Calculations on Al5P3As2 in R3m, rhombohedral with r2SCAN yield a calculated minimum direct band gap of 2.646 eV.
With PBE, we obtain for TaScBa2O6 in Pmm2, orthorhombic (remark: doubtful) a hole effective mass m_h* harmonically averaged over directions of 1.702 mₑ.
With PBEsol, we obtain for CuPt-ordered GaInSb2 ([11-20] axis strained uniaxially by +2%) an average lateral strain of -0.555 %.
With PBEsol, we obtain for beta-Si3N4 a cell parameter a of 7.628 angstrom, a length of lattice vector c of 2.912 angstrom, a density of 3.176 g/cm3, an avg. NN distance r_NN of 1.737 angstrom, a shortest N nearest-neighbour distance of 1.734 angstrom and a maximum distance from N to its first-shell neighbors of 1.741 angstrom. In the lab, Si3N4 (P63/m) shows a = 7.606, c = 2.909 Å (β) and a density of 3.187 g/cm³ (β, calculated from lattice constants).
Calculations on BiLi3 in P63/mmc, hexagonal with PBEsol yield a calculated VBM–CBM gap of 0.34 eV. When BiLi3 (Fm-3m) is measured, the band gap is 0.7 eV (thermal gap).
With PET-OMat-S+D3(BJ) (machine-learned potential), we obtain for NbVO5 in Pm, monoclinic ((001) biaxial strain, ε = +0.8%) an average volume per atom of 12.7 Å³/atom.
Calculations on hexagonal diamond Si with rSCAN yield an average volume per atom of 20.1 Å³/atom. Measurements on Si (Fd-3m) find a volume of 20.02 Å³/atom (diffraction).
With PET-MAD-S 1.6 (machine-learned potential), we obtain for TiVGe4 in F222 (-1.6% uniaxial strain along [100]) an energy relative to the unstrained structure of 2.032 meV per atom and a stress along the uniaxial loading direction (positive for tension) of -2.824 GPa.